DFT results

At the r2SCAN meta-GGA level, GeSi₅ [C222, orthorhombic] ((001) plane strained biaxially by +3%) shows an energy relative to the unstrained cell of 19.23 meV/atom and a mean in-plane stress, positive in tension of 4.866 GPa.

According to GGA-PBEsol, Co [Fm-3m] has a density of states within about 0.2 eV of the Fermi level of 1.146 states/eV per atom, a mean Fermi velocity of 3.736 10⁵ m/s, a spin polarisation near the Fermi level of -73.43 %, a shear modulus (Hill average) of 115.6 GPa, a Young's modulus (Hill average) of 298.9 GPa and an elastic constant C11 of 332.0 GPa. In the lab, it shows a Young's modulus of 199.7 GPa (β (fcc), 298 K) and a C11 of 225 GPa (298 K). In the lab, Co (hcp (A3), P63/mmc) shows a shear modulus of 79.92 GPa.

At the r2SCAN+D3(BJ) level, AtBr₂I [Cmc2₁, orthorhombic] (at p = 4 GPa) shows a volume of 31.8 Å³/atom.

At the r2SCAN meta-GGA level, Bi₄Ca₄CsK₂Rb [I4mm, tetragonal] shows a hole mass (harmonic mean over directions) of 2.276 m_e.

According to HSE06+D3(BJ), MoS₇TeW₃ [P3m1, trigonal] has a volume of 17.4 Å³/atom.

At the r2SCAN meta-GGA level, Fe₅NiPdPt [Amm2, orthorhombic] ((001) plane strained biaxially by -0.5%) shows a density of states within about 0.2 eV of the Fermi level of 0.696 states/eV per atom, a spin polarisation near the Fermi level of -62.54 % and a largest spin moment on one atom of 2.989 μB.

At the GGA-PBEsol level, LiMgFeO3 [Imm2] (+1.5% uniaxial strain along [001]) (remark: doubtful: it relaxed to a cell whose proportions differ from the given one's by over 8%) shows a mean electron mass of 2.85 m_e.

At the GGA-PBEsol level, GaNi₇ [I4/mmm, tetragonal] (remark: without LO-TO splitting) shows a top optical phonon of 300 cm-1.

According to DFT-LDA, Co₅Cu₂Ru [P6̄m2, hexagonal] (remark: doubtful: it includes the strain energy of another functional's geometry) has an energy of formation of 0.16 eV/atom.

According to GGA-PBEsol, AuZn₅ [P2₁/m, monoclinic] ((010) plane strained biaxially by -1.5%) has a density of states within about 0.4 eV of the Fermi level of 0.264 states/eV per atom, an energy relative to the unstrained cell of 2.371 meV/atom and a mean in-plane stress, positive in tension of -1.448 GPa.

At the r2SCAN+rVV10 level, Br₄OTe [I4/m, tetragonal] shows a computed smallest direct gap of 0.454 eV.

According to B1WC, Cl₁₂ReTe₂ [P1̄, triclinic] has a computed band gap of 2.09 eV.

According to GGA-PBEsol, CrN₃TiV [P3m1, trigonal] (remark: not the ground state) has an elastic constant C13 of 191.1 GPa, an elastic constant C33 of 461.5 GPa, an elastic constant C44 of 202.8 GPa, a largest spin moment on one atom of 1.983 μB, a Poisson's ratio (Hill average) of 0.250 and a longitudinal speed of sound in a polycrystal of 9.341 km/s.

At the GGA-PBEsol level, CuNi [P3m1, trigonal] (at p = 2 GPa) shows a change in volume of -1.006 %.

At the r2SCAN meta-GGA level, full-Heusler HfNi₂Sn [Fm3̄m, cubic] shows a bulk modulus of 169 GPa.

At the r2SCAN+D3(BJ) level, In₂Mg₂S₃Te₂ [P3̄m1, trigonal] shows a volume of 26.0 Å³/atom.

At the HSE06 hybrid DFT level, Ba3SrGe2O8 [Amm2] (+4.5% shear strain between [100] and [010]) shows a computed smallest direct gap of 4.415 eV, an energy relative to the unstrained cell of 5.148 meV/atom and a shear stress of 2.562 GPa.

At the vdW-DF-C09 level, AsGeLu₄Se₂ [P2/m, monoclinic] shows a density of states within about 0.2 eV of the Fermi level of 0.210 states/eV per atom.

At the HSE06 hybrid DFT level, AsLi₃O₄ [P4̄3n, cubic] shows a computed smallest direct gap of 6.031 eV and a median energy of the optical transitions of 12.54 eV.

At the r2SCAN meta-GGA level, Ag2SiO3 [P212121] (-0.75% biaxial strain in the (001) plane) shows a volume of 13.4 Å³/atom. In the lab, unstrained Ag2SiO3 (P212121) shows a volume of 13.35 Å³/atom (diffraction).

According to MVS, Ge₄S₃Te [Amm2, orthorhombic] (remark: doubtful: the gap is so narrow that the bands may be inverted) has a mean electron mass of 0.20 m_e.

According to r2SCAN meta-GGA, RuSc₄ [R3̄m, rhombohedral] has a density of states within about 0.2 eV of the Fermi level of 0.999 states/eV per atom.

According to GGA-PBEsol, AgInSe₃Zn [Cm, monoclinic] has a lowest optical phonon at the zone centre (negative if imaginary) of 32.24 cm⁻¹.

At the r2SCAN meta-GGA level, AlAs₆In₆P [R3m, rhombohedral] ((0001) plane strained biaxially by -2%) shows a computed smallest direct gap of 0.402 eV.

According to rev-vdW-DF2, Ge₄SSe₃ [Pm, monoclinic] (+2% [010] uniaxial strain) has a computed smallest direct gap of 0.881 eV.

At the PET-OMat-S+D3(BJ) (machine-learned potential) level, Be₂S₃Te₂Zn₃ [R3m, rhombohedral] (shear strain of +3.6% between the [0001] and [11̄00] directions) shows an energy relative to the unstrained cell of 2.110 meV/atom and a shear stress of 0.923 GPa.

At the HSE06 hybrid DFT level, AuSbZn [P6₃mc, hexagonal] ((0001) plane strained biaxially by -1.5%) shows a density of states within about 0.2 eV of the Fermi level of 0.325 states/eV per atom.

According to PET-OMat-S (machine-learned potential), BFe₃ [I4̄2m, tetragonal] (-3.6% biaxial strain in (100), no Poisson relaxation) has an energy relative to the unstrained cell of 29.08 meV/atom and a mean in-plane stress, positive in tension of -15.72 GPa.

According to r2SCAN meta-GGA, FeIrTa₂V₄ [Pm, monoclinic] (-0.5% [010] uniaxial strain) has a longest distance from Ir to its first shell of neighbours of 2.784 Å and a mean transverse strain of 0.119 %.

According to GGA-PBEsol, In3PAs2 [Immm] has a volume of 21.9 Å³/atom.

At the MACE-MPA-0 (machine-learned potential) level, MgSiO3 [P21/c] (+1% biaxial strain in the (100) plane) shows a volume of 11.1 Å³/atom. Experiment gives unstrained MgSiO3 (Pbca) a volume of 10.39 Å³/atom (diffraction).

At the GGA-PBEsol level, AgAlMgSe₃ [Cc, monoclinic] (remark: doubtful: it relaxed to a cell whose proportions differ from the given one's by over 8%) shows a hole mass (harmonic mean over directions) of 0.543 m_e and an energy relative to the Cm order with 71% unlike pairs of -8.485 meV/atom.